Compound  Symmetry  System  lab value  Functional  Remark  Result
intermetallic TiCd2  P63/mmc  -  -  DFT (PBEsol)  -  unit-cell edge length a 5.536 Å; unit-cell parameter c 8.775 Å; crystal density 7.777 g/cm^3; mean nearest-neighbour distance 2.839 Å
Sn3Ge3As8  R3  -  -  SevenNet-l3i5 (machine-learned potential)  -  mean atomic volume 27 Å3/atom
Zn2NBr  Pnma  -1.2% biaxial strain in the (100) plane  -  MACE-MPA-0+D3(BJ) (machine-learned potential)  -  mean atomic volume 18 Å3/atom
Ti3VO8 (titanium vanadium oxide)  P-4m2  at 7.5 GPa  -  RPBE  -  density of states N(E) averaged over approximately EF ± 0.4 eV 0.229 states/eV per atom; spin polarisation of the electronic states near the Fermi level 90.12 %; max. atomic spin moment ms 0.939 μ_B
cadmium stannate (Cd2SnO4)  Fd-3m  -  Cd2SnO4 (Pbam): volume 12.51 Å³/atom (diffraction)  MACE-MPA-0 (machine-learned potential)  -  mean atomic volume 14 Å3/atom
intermetallic PdNiZn2  P4/mmm  +0.8% uniaxial strain along [110]  -  PET-OMat-S (machine-learned potential)  -  mean atomic volume 13 Å3/atom
Zn4S3Se  P3m1  at 4.5 GPa  -  DFT (PBEsol)  -  unit-cell edge length a 3.766 Å; unit-cell parameter c 12.36 Å; crystal density 4.778 g/cm^3; mean nearest-neighbour distance 2.294 Å; shortest S–neighbor distance in the first coordination shell 2.274 Å; d_max from S to its first coordination shell 2.296 Å
thortveitite-type Cd2As2O7  C2/m  -  -  r2SCAN meta-GGA  -  hole effective mass mh* harmonically averaged over directions 1.587 mₑ
SSe2Y2  P-6m2  -  -  DFT (PBEsol)  -  elastic stiffness c13 13.02 GPa; elastic stiffness c33 150.0 GPa; elastic stiffness c44 10.17 GPa
Al5BP6  Cm  -  -  GFN1-xTB (tight binding)  -  mean atomic volume 20 Å3/atom
Ga2PSb  P-4m2  -1.2% biaxial strain in the (001) plane  -  CHGNet 0.3.0+D3(BJ) (machine-learned potential)  doubtful: it relaxed to a cell whose proportions differ from the given one's by over 8%  energy relative to the unstrained structure 0.849 meV atom⁻¹; average in-plane stress (tensile positive) -0.555 GPa
TaWS4 (tantalum tungsten sulfide)  -  sheet, -0.75% uniaxial strain in its plane, at right angles to a shortest lattice vector  -  MACE-MPA-0 (machine-learned potential)  -  min. optical phonon freq. at Γ (imag. as negative) 76.50 cm⁻¹